Crystal; Space group; Case; Functional; V/N [Å³ per atom]; experiment
CsPbBr3; Cmcm; +3.6% biaxial strain in the (010) plane; PET-MAD-S 1.6 (machine-learned potential); 39; unstrained CsPbBr3 (Pnma): volume 39.66 Å³/atom (293 K, diffraction)
Al2PAs; P-4m2, no. 115; [001] axis strained uniaxially by +1.2%; DFT (LDA); 21; -
Pb2CuO2F2; I4/mmm, no. 139; -; DFT-PBEsol; 14; -
PbCO2Cl; C2/m, no. 12; -2% biaxial strain parallel to (010); MACE-MPA-0 (machine-learned potential); 17; -